crystal	space group	method	volume [Å3/atom]	experiment
V(BF₄)₂	C2/m, No. 12	r2SCAN+U+rVV10	11.5	-
Na₄SiO₄	P1̄, No. 2	DFT (r2SCAN)	12.6	volume 12.71 Å³/atom (diffraction)
Zr₂Mn₄P₃	P6̄2m, No. 189	DFT (r2SCAN)	13.9	-
Al₄SnO₈	C2/m, No. 12	DFT (r2SCAN)	10.6	-
Sc₅ZrCu₄	P4mm, No. 99	DFT (r2SCAN)	18.4	-
Sr₅Si₂Bi	I4/mcm, No. 140	DFT (r2SCAN)	34.0	-
In₂BiSe	I4₁/amd, No. 141	r2SCAN+rVV10	27.4	-
CoSeS	P2₁3, No. 198	DFT (r2SCAN)	15.5	-
Mo₂N	I4₁/amd, No. 141	DFT-PBEsol	11.8	volume 11.76 Å³/atom (diffraction)
Ta3AlC	Cmcm	DFT (r2SCAN)	14.8	-
iron ludwigite (Fe₃O₂(BO₃))	Pbam, No. 55	r2SCAN+U	10.0	volume 9.94 Å³/atom (diffraction)
Ga₄Al₂O₉	P3̄c1, No. 165	DFT (r2SCAN)	9.3	-
PrCuGe₂	Cmcm, No. 63	DFT (r2SCAN)	19.6	-
Ti₄BN₂	Cmcm, No. 63	DFT (r2SCAN)	11.0	-
Os₂Sn₃	P4̄c2, No. 116	hybrid DFT (HSE06)	19.1	-
Ni2V4O9	C2/c	r2SCAN+U+rVV10	9.9	-